Simulation summary

1. VPd₂Au₂ in I4/mmm, no. 139, neutral vanadium-on-Au antisite, 25-atom cell: r2SCAN+D3(BJ) average DOS within approximately ±0.4 eV of the Fermi level 0.678 states/eV per atom, spin polarization near EF 25.53 %, net magnetic moment of the simulation cell (spin only) 12.58 μB, largest on-site spin moment 2.367 μB
2. Bi2S3 in R-3c, (0001) surface, 9.3 Å film: HSE12 EA 3.3 eV
3. ordered Ta₀.₂₅Nb₀.₇₅Ni₄Al in P-43m, no. 215: hybrid DFT (HSE06) (remark: doubtful: the cell and its end members may not have kept one structure) ΔE_mix vs. F-43m NbNi₄Al and F-43m TaNi₄Al -0.482 meV atom⁻¹
4. ordered FeGa₄Al₀.₅In₀.₅ in I4/m, no. 87: DFT (r2SCAN) V/N 17 Å^3/atom
5. PtAg, (10-11) film, about 9 Å thick ({20-21} on the underlying hexagonal axes): DFT (r2SCAN) average DOS within approximately ±0.2 eV of the Fermi level 0.760 states/eV per atom
6. V₅Co₈ in R-3m, no. 166: DFT-PBEsol minimum optical phonon frequency ω_min at the Γ point (imaginary modes negative) 70.51 cm-1
7. ordered Sc₀.₈₇₅Al₀.₁₂₅N in P2/m, no. 10, substitutional C on the N site (site 3 of 4), 1 in 16: DFT (r2SCAN) a 5.466 Å, b-axis lattice constant 3.153 Å, unit cell dimension c 10.46 Å, mean dopant–neighbour distance over the 6 closest atoms 2.233 Å, ΔV/V (per-atom volumes) 0.777 %
8. CdPo in F-43m, (110) surface, 14.2 Å film: DFT-PBEsol EA 4.4 eV
9. Fr₂PtH₂ in I4/mmm, no. 139, substitutional Rh on the Pt site, 1 in 5: DFT-PBEsol computed gap between the highest occupied and lowest unoccupied levels 0.000 eV
10. YMoN3 in Ama2, (010) surface, 14.4 Å film: HSEsol computed band-gap energy 2.2 eV
11. MgSc2Fe in P4/mmm, (110) surface, 4.4 Å film: DFT (r2SCAN) average DOS within approximately ±0.2 eV of the Fermi level 1.180 states/eV per atom, spin polarization near EF -36.57 %, largest on-site spin moment 2.479 μB
12. BeZn3Se4 in R3m, Sb substituting for Se (site 4 of 4), 1 in 16: HSEsol (remark: doubtful: the run may have ended in a false, metastable or unconverged electronic or spin state) computed maximum gap around the Fermi energy 1.589 eV, net magnetic moment of the simulation cell (spin only) 0.000 μB, largest on-site spin moment 0.000 μB
13. strontium tungstate in C2/c, no. 15, substitutional vanadium on the Sr site, 1 in 4: hybrid DFT (HSE06) computed gap between the highest occupied and lowest unoccupied levels 3.364 eV, net magnetic moment of the simulation cell (spin only) 3 μB, largest on-site spin moment 2.410 μB
14. ordered PbS₀.₂Se₀.₆Te₀.₂(100) surface in I4mm, no. 107, 4.3 Å film: hybrid DFT (HSE06) valence band maximum below the vacuum level 5.2 eV
15. Fe₅Co₄Ge in C2/m, no. 12: PET-OMat-S (machine-learned potential) isotropic shear modulus μ (Hill approximation) 86.91 GPa, Hill Young's modulus EH 224.2 GPa, Poisson's ratio (Voigt–Reuss–Hill average) 0.290, vL (polycrystal) 5.915 km s⁻¹, vt (polycrystal) 3.218 km s⁻¹, Debye temperature from elastic constants 471.8 K
16. La2Fe2O3S2 in I4/mmm, (100) surface, 7.9 Å film: DFT-PBEsol magnetization M 0.6 μB/atom
17. Ir₇In in Fm-3m, no. 225, neutral Ir-on-In antisite, 32-atom cell: DFT (LDA) average DOS within approximately ±0.4 eV of the Fermi level 0.854 states/eV per atom
18. YVGe(100) surface in P4/nmm, no. 129, 9.6 Å film: r2SCAN+D3(BJ) (remark: doubtful) magnetization M 0.2 μB/atom
19. hexagonal delafossite YCuO₂(11-20) surface, 3.5 Å film: r2SCAN+D3(BJ) valence band maximum below the vacuum level 5.0 eV
20. In2GaAl4P7 in Imm2, neutral Al-on-In antisite, 28-atom cell, from the pure elements: TM (remark: doubtful: it includes the strain energy of another functional's geometry) E_form -0.7 eV
21. ordered PtSSe₀.₅Te₀.₅ in Cm, no. 8, neutral S vacancy (site 2 of 4), 36-atom cell: HSE06+D3(BJ) average DOS within approximately ±0.4 eV of the Fermi level 0.154 states/eV per atom
22. LaScTiIr₂(100) surface in I-4m2, no. 119, 8.5 Å film: hybrid DFT (HSE06) work function Φ 3.2 eV
23. Cu₈P(100) surface in I4/mmm, no. 139, 7.6 Å film: DFT (LDA) (remark: doubtful: it includes the strain energy of another functional's geometry) surface energy σ 1.8 J/m^2
24. Rh₂Pt(100) surface in I4/mmm, no. 139, 9.5 Å film: DFT (r2SCAN) surface energy σ 2.5 J/m^2
25. Mo₂Rh₃Co₃ in P-6m2, no. 187, neutral Mo vacancy (site 2 of 2), 24-atom cell: SOGGA average DOS within approximately ±0.4 eV of the Fermi level 1.020 states/eV per atom, spin polarization near EF -28.54 %, net magnetic moment of the simulation cell (spin only) 10.09 μB, largest on-site spin moment 1.321 μB
26. TiRu2NiAlSi in I4mm: DFT (LDA) average DOS within approximately ±0.4 eV of the Fermi level 0.467 states/eV per atom
27. VCoNi₂Si₅(010) surface in Imm2, no. 44, 7.6 Å film: HISS average DOS within approximately ±0.2 eV of the Fermi level 0.262 states/eV per atom
28. β-platinum dioxide, substitutional Ga on the Pt site, 1 in 8: DFT-PBEsol (remark: doubtful: the moment doesn't fit the electron count, so bands are partly filled on this k-mesh) computed maximum gap around the Fermi energy 0.486 eV, computed gap between the highest occupied and lowest unoccupied levels 0.000 eV; vs measured: PtO2 (P-3m1): band gap 1.8 eV (nanostructure, quoted from Jin et al.)
29. Sc3As2Te in P63/mmc, Br substituting for Te, 1 in 8: hybrid DFT (HSE06) substitutional energy 0.6 eV
30. Y2SnC in P63/mmc: r2SCAN+SOC ΔEf -0.7 eV/atom
31. MgHgZn2Te4 in R3m: DFT (r2SCAN) a 4.455 Å, unit cell dimension c 44.00 Å
32. Ca₅CoO₆ in C2/m, no. 12, neutral Ca vacancy (site 1 of 3), 36-atom cell: DFT (r2SCAN) average outward breathing displacement of the defect's nearest neighbours 0.218 Å, largest displacement of a host atom 0.406 Å